Computed values

| Formula | Space group | System | Functional | Result | expt. |
|---|---|---|---|---|---|
| orthorhombic CdGeAs2 (cadmium germanium arsenide) | Amm2 | (001) in-plane biaxial strain of -2% | PBE | cell length a 8.312 Å; lattice constant b 8.219 Å; c 12.38 Å; density ρ 5.260 g/cc; average distance from each atom to its closest neighbor 2.509 Å; minimum first-shell distance around Ge 2.439 Å | unstrained CdGeAs2 (chalcopyrite, I-42d): density 5.6 g/cm³ (pycnometric) |
| tetragonal GeZr4O10 | I4/mmm | pressure: 8 GPa | PBEsol | cell length a 3.514 Å; c 24.88 Å; density ρ 6.458 g/cc; average distance from each atom to its closest neighbor 2.145 Å; minimum first-shell distance around O 2.113 Å; longest O–neighbour distance in the first coordination sphere 2.529 Å | - |
| trigonal Al2NP | P3m1 | (0001) in-plane biaxial strain of +1.2% | PBEsol | cell length a 3.502 Å; c 5.729 Å; density ρ 2.700 g/cc; average distance from each atom to its closest neighbor 2.032 Å; minimum first-shell distance around N 1.898 Å; longest N–neighbour distance in the first coordination sphere 2.074 Å | - |
| monoclinic Ba2LaNbO6 | C2/m | (100) in-plane biaxial strain of +2% | PBE | cell length a 10.62 Å; lattice constant b 6.260 Å; c 6.329 Å; density ρ 5.896 g/cc; average distance from each atom to its closest neighbor 2.210 Å; minimum first-shell distance around Ba 2.767 Å | - |
| rhombohedral La2ZnVO6 | R-3 | - | PBE+U | cell length a 5.679 Å; c 13.38 Å | - |
| SnGeSi6 | Pm | -0.75% uniaxial strain along [010] | PBEsol | cell length a 6.858 Å; lattice constant b 3.930 Å; c 6.871 Å; density ρ 3.425 g/cc; average distance from each atom to its closest neighbor 2.380 Å; minimum first-shell distance around Ge 2.395 Å | - |
| tetragonal ordered ZnS0.5Te0.5 | P-4m2 | (110) in-plane biaxial strain of -2.25% | PBE | cell length a 4.126 Å; c 5.667 Å; density ρ 5.004 g/cc; average distance from each atom to its closest neighbor 2.456 Å; minimum first-shell distance around Zn 2.405 Å; longest Zn–neighbour distance in the first coordination sphere 2.609 Å | - |
| monoclinic TaWCN | Cm | - | PBEsol | cell length a 7.609 Å; lattice constant b 2.920 Å; c 5.059 Å; density ρ 15.41 g/cc; average distance from each atom to its closest neighbor 2.176 Å; interaxial angle β in the conventional cell 131.5 ° | - |
| hexagonal ordered Ta0.5Nb0.5C | P-6 | (0001) in-plane biaxial strain of -2.4% | PBEsol | cell length a 5.122 Å | - |
| W4Mo3 | Fmm2 | +1% uniaxial strain along [010] | PBEsol | cell length a 3.139 Å; lattice constant b 4.493 Å; c 31.05 Å; density ρ 15.52 g/cc; average distance from each atom to its closest neighbor 2.714 Å; minimum first-shell distance around W 2.712 Å | - |
| orthorhombic ordered Si0.5Ge0.5 | Imm2 | - | PBE | cell length a 3.961 Å; lattice constant b 3.966 Å; c 16.76 Å; density ρ 3.812 g/cc; average distance from each atom to its closest neighbor 2.410 Å | - |
| tetragonal MnHgF4 | I4/mcm | - | PBE+U | cell length a 5.456 Å; c 11.05 Å | - |
| stishovite (silica) | - | +4.5% [110] uniaxial strain | PBEsol | cell length a 4.298 Å; c 2.653 Å; density ρ 4.074 g/cc; average distance from each atom to its closest neighbor 1.763 Å; minimum first-shell distance around Si 1.752 Å; longest Si–neighbour distance in the first coordination sphere 1.919 Å | unstrained SiO2 (stishovite, P42/mnm): a = 4.179, c = 2.665 Å (298 K, X-ray diffraction), density 4.291 g/cm³ |
| ZrRuP | Pnma | +0.5% uniaxial strain along [001] | r2SCAN | cell length a 6.444 Å; lattice constant b 3.872 Å; c 7.352 Å; density ρ 8.083 g/cc; average distance from each atom to its closest neighbor 2.516 Å; minimum first-shell distance around P 2.399 Å | ZrRuP (Pnma): a = 6.417, b = 3.862, c = 7.322 Å (on the paper's own axes) |
| PbSiGe2 | P-4m2 | P-4m2 order | PBE | cell length a 4.205 Å; c 6.121 Å; density ρ 5.839 g/cc; average distance from each atom to its closest neighbor 2.548 Å | - |
| orthorhombic SnS (tin monosulfide) | Pnma | +2% [001] uniaxial strain | PBEsol | cell length a 11.06 Å; lattice constant b 3.958 Å; c 4.311 Å; density ρ 5.306 g/cc; average distance from each atom to its closest neighbor 2.637 Å; minimum first-shell distance around Sn 2.637 Å | SnS (Pnma): a = 11.19, b = 3.98, c = 4.33 Å (295 K, synchrotron powder XRD, on the paper's own axes); unstrained SnS (Pnma): density 5.08 g/cm³ (288 to 298 K) |
| orthorhombic MnFeP2O8 | Pmc2_1 | - | PBE+U | cell length a 5.953 Å; lattice constant b 4.883 Å; c 9.887 Å | - |
| NiCu7 | C2/m | - | PBEsol | cell length a 8.712 Å; lattice constant b 5.043 Å; c 4.349 Å; density ρ 9.271 g/cc; average distance from each atom to its closest neighbor 2.506 Å; interaxial angle β in the conventional cell 109.3 ° | - |
| monoclinic Sn2Ge3SiN8 | Cm | (001) in-plane biaxial strain of +1.5% | PBEsol | cell length a 10.45 Å; lattice constant b 6.031 Å; c 6.005 Å; density ρ 6.412 g/cc; average distance from each atom to its closest neighbor 1.963 Å; minimum first-shell distance around N 1.906 Å | - |
| orthorhombic W2MoO9 | Cmmm | - | PBEsol | cell length a 7.407 Å; lattice constant b 12.80 Å; c 3.803 Å; density ρ 5.598 g/cc; average distance from each atom to its closest neighbor 1.901 Å | - |
| orthorhombic WVO4 | Cmmm | -3% [100] uniaxial strain | PBEsol | cell length a 6.428 Å; lattice constant b 6.769 Å; c 2.832 Å; density ρ 8.054 g/cc; average distance from each atom to its closest neighbor 1.924 Å; minimum first-shell distance around V 1.928 Å | - |
| Eu3MoC7 | Cmcm | - | PBE+U | cell length a 3.879 Å; lattice constant b 13.34 Å; c 13.04 Å | - |
| cubic K2GaBO4 | F-43m | pressure: 7.5 GPa | r2SCAN | cell length a 7.412 Å; density ρ 3.634 g/cc; average distance from each atom to its closest neighbor 1.893 Å; minimum first-shell distance around O 1.446 Å; longest O–neighbour distance in the first coordination sphere 1.446 Å; volume change -5.294 % | - |
| AuTe2Cl | Cmcm | at 1.5 GPa | PBE | cell length a 4.089 Å; lattice constant b 12.13 Å; c 8.699 Å; density ρ 7.504 g/cc; average distance from each atom to its closest neighbor 2.802 Å; minimum first-shell distance around Te 2.705 Å | AuTe2Cl (Cmcm): a = 4.02, b = 11.867, c = 8.773 Å (diffraction, on the paper's own axes) |